1. Br2 Fr2 K2 O1 (space group I4/mmm, #139): PET-MAD-S 1.6 (machine-learned potential) V/N 38 Å³ per atom
2. B2 O6 Pt1 Sr1 (space group R-3, #148): DFT-r2SCAN V/N 12 Å³ per atom
3. intermetallic NiAl₂ (space group Immm, #71): DFT-PBEsol V/N 13 Å³ per atom
4. S3 Te1 V1 W1 (space group P3m1, #156): SCAN+rVV10 V/N 19 Å³ per atom
5. Ag2 Cu1 Sb1 Te4 (space group I-42m, #121), +2% [100] uniaxial strain: DFT-r2SCAN V/N 31 Å³ per atom
6. intermetallic FeIrCu₂ (space group P4mm, #99): DFT-PBEsol (remark: not the ground state) V/N 12 Å³ per atom
7. zinc-blende BP (space group F-43m), +2% uniaxial strain along [110]: GFN1-xTB (tight binding) V/N 12 Å³ per atom; vs expt.: unstrained BP (F-43m): volume 11.77 Å³/atom (diffraction)
8. As1 Ca3 F3 (space group P2₁/m, #11): SevenNet-0 (machine-learned potential) V/N 22 Å³ per atom
9. As1 F1 S3 Se2 (space group P1, #1): rVV10 V/N 24 Å³ per atom
10. Na₂LiRhH₆ (sodium lithium rhodium hydride) (space group P-3m1, #164), -0.8% (0001) biaxial strain: AM05 V/N 12 Å³ per atom
11. intermetallic MgCuGa (space group P-62m, #189): HSEsol+SOC V/N 16 Å³ per atom
12. ordered Sc₀.₅In₀.₂₅Al₀.₂₅N (space group R3m, #160), +1.5% (0001) biaxial strain: DFT-PBEsol V/N 11 Å³ per atom
13. ordered Sn₀.₃₇₅Si₀.₁₂₅Ge₀.₅ (space group Cm, #8), +1.5% [001] uniaxial strain: PET-OMat-S (machine-learned potential) V/N 28 Å³ per atom
14. intermetallic Ta₂W₄Ti (space group R-3m, #166): PET-OMat-S (machine-learned potential) V/N 17 Å³ per atom
15. Mn₂AlGe (manganese aluminum germanide) (space group I4mm, #107), +2% [110] uniaxial strain: DFT-HSE06 V/N 13 Å³ per atom
16. Al1 B2 N2 P1 (space group I-4m2, #119), -3% [110] uniaxial strain: DFT-r2SCAN V/N 9 Å³ per atom
17. Na₂YBiO₄ (sodium yttrium bismuth oxide) (space group P2/m, #10), at 7.5 gigapascals: OFR2 V/N 13 Å³ per atom
18. Li2 Pb1 S1 Se2 (space group Cmc2₁, #36): DFT-PBEsol V/N 25 Å³ per atom
19. ordered Sn₀.₅Si₀.₁₂₅Ge₀.₃₇₅ (space group R3m, #160): HSEsol V/N 28 Å³ per atom
20. Hg2Cd2Se3Te (space group P-4m2): WC V/N 30 Å³ per atom
21. intermetallic Zr₂CuSn (space group P4/mmm, #123): DFT-HSE06 V/N 20 Å³ per atom
22. strontium diazenide (space group I4/mmm, #139): DFT-r2SCAN V/N 15 Å³ per atom
23. ordered Hf₀.₂₅Zr₀.₇₅N (space group Pmmm, #47): DFT-PBEsol V/N 12 Å³ per atom
24. As1 S2 Sc3 (space group P-3m1, #164): PET-OMat-S (machine-learned potential) V/N 19 Å³ per atom
25. Ca₂VO₄ (calcium vanadium oxide) (space group Fd-3m, #227): SOGGA V/N 13 Å³ per atom
26. C5 Ge1 Si5 Sn1 (space group P3m1, #156), at 5 gigapascals: PET-MAD-S 1.6 (machine-learned potential) V/N 12 Å³ per atom
27. Cl3F (space group Cmc21), at 2 GPa: PET-OMAD-S+D3(BJ) (machine-learned potential) V/N 20 Å³ per atom
28. SrLa2CSn (space group P4/mmm): HISS V/N 29 Å³ per atom
29. MnP-type NiSi (space group Pnma), +2% biaxial strain in the (100) plane: MS-PBEl V/N 12 Å³ per atom; vs expt.: unstrained NiSi (Pnma): volume 12.09 Å³/atom (diffraction)
30. TaNi₂Si₃ (tantalum nickel silicide) (space group P-4m2, #115): SevenNet-l3i5 (machine-learned potential) V/N 14 Å³ per atom
31. MoRu2Ni (space group P-6m2): DFT-r2SCAN V/N 13 Å³ per atom
32. ordered PbGe₀.₂₅Sn₀.₇₅ (space group P-43m, #215): DFT-PBEsol V/N 36 Å³ per atom